Simulation summary

Within GFN1-xTB (tight binding), W2TiS5Te (Cm) ((001) plane strained biaxially by +1%, remaining dimensions unchanged) (remark: doubtful: it relaxed to a cell whose proportions differ from the given one's by over 8%) is found to have a computed smallest direct gap of 0.209 eV. Within OFR2, Zr3NbMg2C2 (P-6m2) (remark: doubtful: it includes the strain energy of another functional's geometry) is found to have a formation energy of -0.49 eV/atom. Within r²SCAN, Hf10Ga6N (P-31m) ([11-20]–[1-100] shear strain: +2.25%) is found to have a mean distance to the nearest neighbour of 2.565 Å, a shortest distance from Ga to its first shell of neighbours of 2.717 Å and a longest distance from Ga to its first shell of neighbours of 3.483 Å. Ti8Al4CN3 (P-3m1) (uniaxial strain ∥ [1-100]: -3%, transverse dimensions constant) was studied in LDA, where its density of states within about 0.4 eV of the Fermi level equals 0.431 states/eV per atom. Experimentally, unstrained Sr2TiO4 (I4/mmm) has an electronic permittivity of 4.5 (powder, infrared reflectivity fit). Ruddlesden-Popper Sr2TiO4 (I4/mmm) (+1% equibiaxial strain in (001)) was studied in PBEsol, where its lowest optical phonon at the zone centre (negative if imaginary) equals 92.08 cm⁻¹, its mean electronic relative permittivity equals 5.035, its long-wavelength refractive index (mean over directions) equals 2.244 and its birefringence (extraordinary less ordinary index) equals -0.058. In the lab, unstrained NiTi (P-3) shows a volume of 13.66 Å³/atom (diffraction). Within MEAM (force field), NiTi (P-3) (+2% biaxial strain in the (0001) plane) (remark: doubtful) is found to have a volume of 13.9 Å³/atom. Within PBEsol, Nb2RuTi3 (P63/mmc) is found to have a density of states within about 0.4 eV of the Fermi level of 0.810 states/eV per atom, a shear modulus (Hill average) of 71.51 GPa, a Young's modulus (Hill average) of 188.6 GPa, an elastic constant C11 of 266.5 GPa, an elastic constant C12 of 104.5 GPa and an elastic constant C13 of 134.8 GPa. Ba2FeTaO6 (P4/mmm) (+0.8% equibiaxial strain in (001)) was studied in GAM (remark: not the ground state), where its net magnetic moment equals 0.47 μB/atom.